Formula; Space group; Case; Functional; Remark; Result; experiment
Be2AuGaSe4; No. 121; -; r2SCAN meta-GGA; -; enthalpy of formation -0.6 eV atom⁻¹; -
TiCu2Ge; No. 123; -; GGA-PBEsol; -; calculated VBM–CBM gap 0.0 eV; -
SrYScTe4; No. 10; +1.6% biaxial strain parallel to (001); r2SCAN meta-GGA; -; lowest optical phonon frequency at Γ (imaginary shown as negative) 49.13 cm^-1; -
Ba2CaSnSe4; No. 10; -; GGA-PBEsol; -; V/N 30 A^3/atom; -
SrCa3Sn2O8; Pm; -; r2SCAN+D3(BJ)-ATM; -; V/N 13 A^3/atom; -
WMo2Ni; I4/mmm; -; GGA-PBEsol; without LO-TO splitting; highest Γ-point phonon frequency 233 cm^-1; -
InAl2Ga3N6; No. 1; -; HSE06 hybrid DFT; doubtful: it includes the strain energy of another functional's geometry; energy relative to the composition-weighted average of InGa5N6 and InAl5N6 in their P31m forms -1.579 meV per atom; -
BaSrF4; P4/mmm; 1 + 1 superlattice; HLE17; -; conduction-band effective mass 0.71 mₑ; -
orthorhombic iron disulfide; -; -; GGA-PBEsol; without LO-TO splitting; highest Γ-point phonon frequency 482 cm^-1; highest zone-centre phonon = 455 cm⁻¹ (Raman scattering)
FePbF6; No. 225; -; PET-OMat-S (machine-learned potential); -; V/N 19 A^3/atom; -
MgYCo4; No. 216; -; PET-OMat-S (machine-learned potential); -; lowest optical phonon frequency at Γ (imaginary shown as negative) 124.7 cm^-1; -
Mn2C; No. 140; -; PBEsol+SOC; -; net magnetic moment μ 0.3 Bohr magnetons per atom; -
ordered HgS0.5Se0.5; No. 26; -; PET-OMat-S+D3(BJ) (machine-learned potential); -; "GH 13.50 GPa; polycrystalline Young's modulus (Hill) 37.19 GPa; Poisson's ratio (Hill) 0.377; longitudinal wave velocity of the polycrystalline aggregate 2.990 km/s; transverse elastic wave velocity in the polycrystal 1.327 km/s; Debye temperature ΘD from the average sound velocity 147.3 K"; -
BFCl2; Cmcm; at 1.5 GPa; rVV10; without LO-TO splitting; highest Γ-point phonon frequency 1205 cm^-1; -
TiMo2Mn; F-43m; -; MS2; -; "density of states within about 0.2 eV of the Fermi energy 0.854 states/eV per atom; mean carrier speed at the Fermi energy 3.701 10⁵ m/s"; -
Y2RuZn2; No. 139; -; GGA-PBEsol; without LO-TO splitting; highest Γ-point phonon frequency 201 cm^-1; -